Calculated properties

Calculations on ZrTiSi2 (Pm) with PBEsol yield an a-axis lattice constant of 5.137 Å, a lattice parameter b of 3.702 Å, a unit-cell edge length c of 13.43 Å and a conventional-cell β of 90.65 deg.

Calculations on ZrTiO4 (Pmn21) with HSE06 yield a calculated smallest direct gap of 5.017 eV. Experimentally, ZrTiO4 (alloy, Pbcn) has a band gap of 3.65 eV (diffuse reflectance at room temperature).

Calculations on the (110) surface of zinc-blende GaAs (F-43m) (8.1 Å film) with PBE yield a γ_surf of 0.56 J/m^2. In the lab, the (110) surface of GaAs (F-43m) shows a surface energy of 0.87 J/m² ((110) face, fracture energy, fracture experiments).

With vdW-DF-cx, we obtain for the (100) surface of FeGa3 (P42/mnm) (12.4 Å film) (remark: doubtful) a WF of 4.32 eV.